Computed values

## PtS8Sn2Ti (P2/m), -2.25% uniaxial strain along [100], other dimensions held
PBE+D3(BJ) results
mean distance to the nearest neighbour: 2.440 Å
shortest distance from Pt to its first shell of neighbours: 2.390 Å
longest distance from Pt to its first shell of neighbours: 2.395 Å

## O3PbSb (Pm-3m)
DFT (r2SCAN) results
density of states within about 0.2 eV of the Fermi level: 0.143 states/eV per atom

## Co2LaSi2Y (P4mm), at 6 GPa
PET-OMat-S (machine-learned potential) results
volume: 17.3 Å³/atom

## Si8Ti3W (Amm2), +2% uniaxial strain along [100], other dimensions held
DFT-PBE results
density of states within about 0.4 eV of the Fermi level: 0.434 states/eV per atom
energy relative to the unstrained cell: 5.096 meV/atom
uniaxial stress, positive in tension: 5.554 GPa

## In2GaP2As (P3m1)
GFN1-xTB (tight binding) results
shear modulus (Hill average): 22.51 GPa
Young's modulus (Hill average): 60.47 GPa
elastic constant C11: 98.72 GPa
elastic constant C12: 45.72 GPa
elastic constant C13: 43.00 GPa
elastic constant C33: 119.0 GPa

## F9Sc2Y (Cmmm)
DFT-PBEsol results
calculated smallest direct gap: 6.445 eV

## Pb2Rh3S2 (R-3m), +1% biaxial strain in the (0001) plane
DFT (LDA) results
density of states within about 0.2 eV of the Fermi level: 0.544 states/eV per atom
energy relative to the unstrained cell: 2.789 meV/atom
mean in-plane stress, positive in tension: 2.067 GPa

## Ge3Si5Sn4 (Cm)
PET-OMAD-S (machine-learned potential) results
elastic Debye temperature: 268.5 K

## GeRu (Pm-3m)
DFT (r2SCAN) results
bulk modulus: 235 GPa

## R8 germanium (R-3)
DFT (r2SCAN) results
density of states within about 0.2 eV of the Fermi level: 0.084 states/eV per atom

## Al4Mg3N8Zn3 (C2), -3% uniaxial strain along [010]
DFT (LDA) results
calculated band gap: 2.00 eV

## PbSiGe2 (P3m1), +2% biaxial strain in the (0001) plane
DFT-PBEsol results
remark: doubtful
energy relative to the unstrained cell: 7.133 meV/atom

## lithium metasilicate (Li2SiO3) (Cmc21), -0.8% biaxial strain in the (100) plane
HSE06@PBE results
calculated smallest direct gap: 7.747 eV

## CuO4Sn2Zn (P4mm)
DFT (r2SCAN) results
density of states within about 0.2 eV of the Fermi level: 0.210 states/eV per atom

## AlInPSb (P-4m2)
TPSS results
calculated smallest direct gap: 0.245 eV

## bismuth ferrite (BiFeO3) (R3m)
MACE-MPA-0 (machine-learned potential) results
volume: 13.7 Å³/atom
measured: BiFeO3 (R3c): volume = 12.40 Å³/atom (10 K, diffraction)

## ZrCu (Pm-3m)
DFT (r2SCAN) results
density of states within about 0.2 eV of the Fermi level: 1.393 states/eV per atom
mean Fermi velocity: 2.897 10⁵ m/s

## Pt5AgCu3Al3 (P2/m)
EAM (force field) results
remark: doubtful: it relaxed to a cell whose proportions differ from the given one's by over 8%
shear modulus (Hill average): 59.03 GPa
Young's modulus (Hill average): 160.0 GPa
Poisson's ratio (Hill average): 0.356
longitudinal speed of sound in a polycrystal: 4.462 km/s
transverse speed of sound in a polycrystal: 2.112 km/s
elastic Debye temperature: 292.4 K

## CRu2Te (Pmn21), -0.8% biaxial strain in the (001) plane
DFT-PBE results
lattice constant a: 3.020 Å
lattice constant b: 7.416 Å
lattice constant c: 5.558 Å
density: 9.119 g/cm³
mean distance to the nearest neighbour: 2.154 Å
shortest distance from Te to its first shell of neighbours: 2.637 Å

## silicon-II, +2% biaxial strain in the (001) plane
DFT-PBEsol results
calculated band gap: 0.00 eV
measured: unstrained Si (phase not stated): band gap = 1.12 eV (indirect, intrinsic)

## ordered Ge2.5Si0.5N4 (Pm)
DFT-PBE results
calculated smallest direct gap: 2.026 eV

## Ge3Ni2Pt2Si (Pm), +1.5% biaxial strain in the (001) plane
DFT-PBEsol results
longest distance from Ge to its first shell of neighbours: 2.825 Å
strain normal to the (001) plane: -1.709 %

## Ge3Si (P3m1)
GFN1-xTB (tight binding) results
volume: 23.7 Å³/atom

## cubic spinel CuO4Rh2, at 3 GPa
PW91+U results
largest spin moment on one atom: 0.199 μB
measured: CuO4Rh2 (I41/amd): ordered moment = 0.56 μB (for Cu, reduced by quantum fluctuations, at 4 K, by neutron diffraction, on a powder)